| compound | symmetry | system | expt. | method | remark | result |
|---|---|---|---|---|---|---|
| ZrNbRuN3 | P6322, #182 | - | - | MACE-MPA-0 (machine-learned potential) | - | bulk modulus 288 GPa |
| CaCuGe | P4/nmm | - | CaCuGe (Pna21): volume = 19.46 Å³/atom (diffraction) | PET-OMat-S (machine-learned potential) | - | volume 20 Å³/atom |
| Ca2Au3Si | R-3m | - | - | hybrid DFT (HSE06) | without LO-TO splitting | highest zone-center phonon frequency 221 cm-1 |
| CuO | R3m | - | - | hybrid DFT (HSE06) | - | density of states within about 0.2 eV of the Fermi level 0.748 states/eV per atom |
| MgHgO2 | C2/c, #15 | - | - | SevenNet-l3i5 (machine-learned potential) | - | volume 14 Å³/atom |
| AgCu2Sn4 | R-3m, #166 | - | - | DFT (PBEsol) | without LO-TO splitting | highest zone-center phonon frequency 179 cm-1 |
| TiIrGe | P-6m2, #187 | +0.75% [0001] uniaxial strain | - | DFT (r2SCAN) | - | lowest optical phonon at the zone centre (negative if imaginary) 110.9 cm⁻¹ |
| LuBi2O4Cl | P4/mmm, #123 | cell parameters taken from SmBi2O4Cl | - | DFT (r2SCAN) | - | lowest optical phonon at the zone centre (negative if imaginary) 52.84 cm⁻¹ |
| Ag2La3In | P4/mmm, #123 | - | - | DFT (PBEsol) | doubtful: the average over energy may be far from the value at the Fermi level itself, and can even change the other way | density of states within about 0.2 eV of the Fermi level 1.092 states/eV per atom |
| Ba2ZnCd | Fm-3m, #225 | - | - | SevenNet-0 (machine-learned potential) | - | formation energy -0.3 eV/atom |
| SrNi2Sb2 | P-3m1 | - | - | DFT (PBEsol) | - | density of states within about 0.2 eV of the Fermi level 0.623 states/eV per atom |
| Ba2RuRhGe2 | P-4m2, #115 | - | - | hybrid DFT (HSE06) | doubtful: it relaxed to a cell whose proportions differ from the given one's by over 8% | volume 29 Å³/atom |
| IrCoCuAl | F-43m, #216 | - | - | SOGGA11 | - | theoretical band gap 0.0 eV |
| SnSiGe2 | R3m, #160 | -3% equibiaxial strain in (0001) | - | DFT (r2SCAN) | - | volume 24 Å³/atom |
| Sr2CaMg3 | P4/mmm, #123 | - | - | DFT (r2SCAN) | - | density of states within about 0.2 eV of the Fermi level 0.849 states/eV per atom; Drude plasma energy (mean over directions) 4.855 eV; Drude plasma energy (in the basal plane) 4.900 eV; Drude plasma energy (along c) 4.763 eV; resistivity times mean free path, ρλ (mean over directions) 13.50 10⁻¹⁶ Ω m²; resistivity times mean free path, ρλ (in the basal plane) 13.33 10⁻¹⁶ Ω m² |
| Rh4Bi4Se3S | R3 | - | - | PET-OMat-S+D3(BJ) (machine-learned potential) | - | volume 20 Å³/atom |
| AuAlS2 | R-3m, #166 | - | - | DFT-LDA | without LO-TO splitting | highest zone-center phonon frequency 483 cm-1 |
| YAgSSe | Cmm2, #35 | - | - | DFT (PBEsol) | - | mean electron effective mass 0.33 m_e |
| HfTiSe2Te2 | P3m1, #156 | - | - | r2SCAN+D3(BJ) | - | lattice constant a 3.760 Å; lattice constant c 12.88 Å; density 6.730 g/cm³; mean distance to the nearest neighbour 2.678 Å |
| Au2AgSn3In2 | C222, #21 | cell parameters taken from Au2Ni3AgIn2 | - | optB88-vdW | - | theoretical band gap 0.0 eV |
| CsScTe2 | P63/mmc, #194 | - | - | DFT-LDA | doubtful | mean electronic relative permittivity 8.941; long-wavelength refractive index (mean over directions) 2.990 |
| LiCu2Si | Fm-3m, #225 | pressurized to 10 GPa | - | PET-OMAD-S (machine-learned potential) | - | longitudinal speed of sound in a polycrystal 6.137 km/s; transverse speed of sound in a polycrystal 3.194 km/s; elastic Debye temperature 484.4 K |
| Pb3GeS3Se | Pmmm | - | - | DFT (PBEsol) | - | formation energy -0.4 eV/atom |
| Cd5Hg3S8 | P3m1, #156 | -3% equibiaxial strain in (0001) | - | hybrid DFT (HSE06) | - | lattice constant a 4.053 Å; lattice constant c 27.91 Å; density 5.941 g/cm³; mean distance to the nearest neighbour 2.526 Å; shortest distance from Cd to its first shell of neighbours 2.519 Å; longest distance from Cd to its first shell of neighbours 2.535 Å |